{"compound": "YScO3", "space_group": "Ibca", "method": "r2SCAN meta-GGA", "bulk elastic modulus [GPa]": 162}
{"compound": "LiAlGeS4", "space_group": "I-4, tetragonal", "method": "r²SCAN+rVV10", "total magnetic moment per atom [Bohr magnetons per atom]": 0.00}
{"compound": "V3Si2O8", "space_group": "P21/c", "method": "HSE06 hybrid DFT", "calculated minimum direct energy gap [eV]": 0.65}
{"compound": "BaSO4", "space_group": "Pnma, orthorhombic", "system": "(110) facet", "method": "r2SCAN meta-GGA", "surface energy per unit area [J/m^2]": 0.50}
{"compound": "Mn2B3", "space_group": "Cmcm, orthorhombic", "method": "r²SCAN+DMFT at 600 K with a fixed double counting, paramagnetic", "band gap of the paramagnetic state from DMFT [eV]": 0.0, "largest single-axis instantaneous local moment from dynamical mean-field theory [Bohr magnetons]": 2.30, "long-time μ_loc (DMFT) [Bohr magnetons]": 1.39}
{"compound": "V5GaC2", "space_group": "Immm, orthorhombic", "method": "r2SCAN meta-GGA", "V/N [Å^3/atom]": 11.3}
{"compound": "Cs2HgSnSe4", "space_group": "I-42m, tetragonal", "method": "r2SCAN meta-GGA", "modulus of elasticity in shear [GPa]": 10, "tensile modulus [GPa]": 26}
{"compound": "monoclinic Gd2MoO6", "method": "r2SCAN meta-GGA", "bulk elastic modulus [GPa]": 119}
{"compound": "Ca4PI5", "space_group": "C2/m, monoclinic", "method": "diffusion Monte Carlo on cohesion (with LDA's fixed nodes, against r²SCAN)", "diffusion Monte Carlo correction to the cohesive energy [eV/atom]": -0.05}
{"compound": "LiB6C", "space_group": "Amm2", "method": "r²SCAN+rVV10", "modulus of elasticity in shear [GPa]": 194, "tensile modulus [GPa]": 442}
{"compound": "Fe2Pt", "space_group": "I4/mmm, tetragonal", "system": "u: 6.6, double counting: fixed, bands: r2scan, kelvin: 600", "method": "r²SCAN+DMFT at 600 K with U = 6.6 eV and a fixed double counting, paramagnetic", "band gap of the paramagnetic state from DMFT [eV]": 0.0, "largest long-lived local moment of the paramagnet along a single axis from dynamical mean-field theory [Bohr magnetons]": 2.38, "largest single-axis instantaneous local moment from dynamical mean-field theory [Bohr magnetons]": 2.67}
{"compound": "hübnerite (MnWO4)", "system": "(010) facet", "method": "r2SCAN meta-GGA", "surface energy per unit area [J/m^2]": 0.53}
{"compound": "LiLa(CN2)2", "space_group": "P2_1/m, monoclinic", "method": "r2SCAN meta-GGA", "theoretical density [g/cm^3]": 3.67, "energy above the lowest-energy combination of other phases [meV/atom]": -4, "cohesive energy (E_coh) [eV/atom]": 5.86}
{"compound": "Ag2NiCl4", "space_group": "Imma", "method": "HSE06 hybrid DFT", "V/N [Å^3/atom]": 23.2}
{"compound": "Zr2TcAl3", "space_group": "P6_3/mmc, hexagonal", "system": "(21-30) facet", "method": "r2SCAN meta-GGA", "vacuum work function [eV]": 3.91}
{"compound": "HfZrC", "space_group": "C2/m, monoclinic", "method": "DFT (PBEsol)", "calculated E_gap [eV]": 0.00}
{"compound": "LiCaI3", "space_group": "P21/m", "method": "r²SCAN+rVV10", "V/N [Å^3/atom]": 37.3}
{"compound": "calcite-type ScBO3", "space_group": "R-3c", "method": "an optimally tuned hybrid", "calculated E_gap [eV]": 7.68}
{"compound": "Mn5O8", "space_group": "C2/m, monoclinic", "method": "derived from the RPA on the spins' coupling (on r²SCAN+U's orbitals)", "RPA stabilisation of the most favourable antiparallel state with respect to the ferromagnet [meV per magnetic atom]": 30}
{"compound": "Ca2ZrF8", "space_group": "I-42m, tetragonal", "method": "r2SCAN meta-GGA", "modulus of elasticity in shear [GPa]": 31, "tensile modulus [GPa]": 83}
{"compound": "Ti4Sn", "space_group": "P2_1/m, monoclinic", "system": "(112) facet", "method": "r2SCAN meta-GGA", "vacuum work function [eV]": 4.08}
{"compound": "quartz (SiO2)", "space_group": "P3_121, trigonal", "method": "r2SCAN meta-GGA", "enthalpy of formation [eV/atom]": -3.02, "lab value": "formation enthalpy -911 kJ/mol, or -3.15 eV/atom (α-quartz, 298 K)"}
{"compound": "Mg2Te3O8", "space_group": "C2/c, monoclinic", "method": "r2SCAN meta-GGA", "enthalpy of formation [eV/atom]": -1.74}
{"compound": "SrTe3O8", "space_group": "P4_2/m, tetragonal", "method": "r2SCAN meta-GGA", "V/N [Å^3/atom]": 13.3, "lab value": "volume 13.15 Å³/atom (295 K, diffraction)"}
{"compound": "Ca4MnO5", "space_group": "I4/m, tetragonal", "method": "r²SCAN+U", "modulus of elasticity in shear [GPa]": 79, "tensile modulus [GPa]": 195}
{"compound": "NaAg3O2", "space_group": "Ibam, orthorhombic", "system": "(100) facet", "method": "r2SCAN meta-GGA", "surface energy per unit area [J/m^2]": 0.71}
{"compound": "Co3InC", "space_group": "Pm-3m, cubic", "system": "(111) facet", "method": "r2SCAN meta-GGA", "vacuum work function [eV]": 4.80}
{"compound": "BaThN2", "space_group": "R-3m, rhombohedral", "system": "(10-14) facet", "method": "r2SCAN meta-GGA", "surface energy per unit area [J/m^2]": 0.52}
{"compound": "Ca(PF6)2", "space_group": "P-4m2, tetragonal", "method": "HSE06 hybrid DFT", "calculated E_gap [eV]": 10.34}
{"compound": "YInTe2", "space_group": "R-3m, rhombohedral", "method": "HSE06 hybrid DFT", "calculated minimum direct energy gap [eV]": 1.24}
{"compound": "SrAg3Sb2", "space_group": "C2/m, monoclinic", "method": "r2SCAN meta-GGA", "V/N [Å^3/atom]": 24.7}
{"compound": "Fe2MnAl", "space_group": "I4/mmm, tetragonal", "method": "r2SCAN meta-GGA", "enthalpy of formation [eV/atom]": -0.10}